Computed values

RPBE predicts that PtCo3Ge4 (Pm) (remark: doubtful) has a density of states within about 0.2 eV of the Fermi level of 0.454 states/eV per atom.
DFT (PBEsol) gives CsCl-type MnPd (remark: not the ground state; without LO-TO splitting) a top optical phonon of 210 cm⁻¹.
DFT (r2SCAN) gives PZT 50/50 (Pb2ZrTiO6) (Pmm2) (initial symmetry Pmm2) an energy of formation of -2.62 eV per atom.
PBE+D3(BJ) predicts that Mo3TaS6Se2 (P3m1) (-1.5% biaxial strain in the (0001) plane) has a lattice constant a of 3.172 Å, a lattice constant c of 24.48 Å, a density of 6.377 g/cm³, a mean distance to the nearest neighbour of 2.428 Å, a shortest distance from Mo to its first shell of neighbours of 2.392 Å and a longest distance from Mo to its first shell of neighbours of 2.518 Å.
DFT (PBEsol) gives Fe3Pt4Ni5 (Pmmm) (+2.4% [001] uniaxial strain) a density of states within about 0.4 eV of the Fermi level of 0.963 states/eV per atom, a spin polarisation near the Fermi level of -48.46 %, a largest spin moment on one atom of 3.006 μB, an energy relative to the unstrained cell of 4.305 meV/atom and a uniaxial stress, positive in tension of 4.786 GPa.
DFT (PBE) predicts that a nanosheet of Zr2HfSnTe8 (+0.8% equibiaxial in-plane strain) (remark: doubtful) has a density of states within about 0.2 eV of the Fermi level of 0.320 states/eV per atom.
HSE06@PBE gives a nanosheet of hafnium diselenide (HfSe2) (uniaxial strain ε_yy = +1.6%, y in-plane and ⊥ shortest lattice vector) an ionization potential of 5.81 eV.
DFT (PBE) gives InGaN2 (Cm) (-0.8% [100] uniaxial strain) a volume of 13.8 Å³ per atom.
PET-OMAD-S (machine-learned potential) predicts that alpha-yttrium dicarbide has a volume of 13.5 Å³ per atom. In the lab, it shows a volume of 13.95 Å³/atom (diffraction).
DFT (PBE) predicts that Tb4MnSb2 (I4/m) has an energy of formation of -0.52 eV per atom.
DFT (PBEsol) predicts that Hf2GeSiO8 (Cmm2) has an energy of formation of -2.86 eV per atom.
DFT (r2SCAN) gives Sc5In2N7 (I4/mmm) (+0.75% [001] uniaxial strain) a theoretical band gap of 0.65 eV.